Computed values

## BaSrCaMgCd2Sb2As2 (No. 8), 1/1 SL
r2SCAN results
mh* (harmonic average over directions): 0.210 m₀

## ZrTiIr6 (R-3m), 2 + 2 superlattice
PBEsol results
mean atomic volume: 14.7 Å³ per atom

## TiNbAl2 (No. 123), 1/1 SL
HSE06 results
enthalpy of formation: -0.43 eV per atom

## LaVN2 (No. 123)
HISS results
calculated bandgap: 0.00 eV

## W2Rh4CuNi (No. 123), 1/1 SL
PET-OMat-S (machine-learned potential) results
mean atomic volume: 13.8 Å³ per atom

## TaCr2 (Fd-3m)
MACE-MPA-0 (machine-learned potential) results
mean atomic volume: 13.9 Å³ per atom
measured: TaCr2 (P63/mmc): volume = 14.11 Å³/atom (diffraction)

## CuRuAl2 (No. 123), 3/3 SL
PBEsol results
DOS near EF (about ±0.4 eV): 0.440 states/eV per atom

## SrMg2SnGe (No. 107), 1/1 SL
PBEsol results
DOS near EF (about ±0.4 eV): 0.380 states/eV per atom

## indium niobate (No. 63)
PBEsol+U results
average electron effective mass: 0.81 m₀

## MoFe3Co (Cm)
PBEsol results
net magnetic moment μ: 1.57 μ_B/atom

## vanadium monocarbide (No. 194)
LDA results
DOS near EF (about ±0.4 eV): 0.774 states/eV per atom
maximum local spin moment: 0.000 μB

## 3R-tantalum diselenide (No. 160)
SCAN+rVV10 results
mean atomic volume: 22.1 Å³ per atom
measured: TaSe2 (P63/mmc): volume = 21.67 Å³/atom (diffraction)

## ZrTaSiGe3 (No. 25), 2/2 SL
HSE06 results
enthalpy of formation: -0.30 eV per atom

## Mg4La6GaSn (Cmmm), 2 + 2 superlattice
PBEsol results
enthalpy of formation: -0.30 eV per atom

## TiMoS2TeSe (No. 156), 1/1 SL
LDA results
mean atomic volume: 19.8 Å³ per atom

## Fe3CuSb4Te4 (No. 6)
AM05 results
remark: not the ground state
calculated bandgap: 0.00 eV

## VZnGa2 (No. 119)
PBEsol+DMFT results
largest screened d-shell local moment in the paramagnetic phase: 0.467 μB
max. d-shell μ_inst: 2.001 μB
mass enhancement factor: 1.444

## ReGaSi (No. 129)
SCAN results
remark: doubtful: it includes the strain energy of another functional's geometry
enthalpy of formation: -0.33 eV per atom

## SrCu3Si (P4/nmm)
r2SCAN results
volumetric mass density: 5.800 g/cm^3
average nearest-neighbour interatomic distance: 2.548 angstrom
lattice parameter a: 6.041 angstrom
unit-cell edge length c: 4.806 angstrom
mean Sr–neighbor distance (16 nearest neighbors): 3.232 angstrom

## KAuAl2O4 (No. 164), 2/2 SL
HSE06 results
calculated bandgap: 1.56 eV

## Sc4Ir2CoNi (No. 166), 2/2 SL
r2SCAN results
mean atomic volume: 16.0 Å³ per atom

## TaRhCuPt3 (No. 160)
PET-OMat-S (machine-learned potential) results
highest zone-center phonon frequency of the computed cell: 361.9 cm-1

## Cu3Ni3C2 (No. 155), 1/1 SL
r2SCAN+rVV10 results
remark: doubtful: the average over energy may be far from the value at the Fermi level itself, and can even change the other way
DOS near EF (about ±0.4 eV): 0.346 states/eV per atom

## V2RuPt (No. 47), 3/3 SL
PBEsol results
DOS near EF (about ±0.4 eV): 1.110 states/eV per atom